Calculated properties

Compound  Symmetry  System  Functional  Cell volume per atom [Å³/atom]  expt.
AgCo(SO4)2  C2/m  no spin  r2SCAN+rVV10  11.4  -
KCrF6  R-3  -  r2SCAN+U  13.8  -
K2In7  P-3m1  -  r2SCAN  29.6  -
CdBeGe2N4  I-4  -  r2SCAN  11.1  -
NiSn4  Ccce  no spin  r2SCAN+rVV10  22.4  -
CaCu3Pt4O12  Im-3  -  r2SCAN  10.6  volume 10.50 Å³/atom (diffraction)
Nb5V  C2/m  -  r2SCAN  17.5  -
Cu2HgSiSeS3  Cm  -  r2SCAN  20.0  -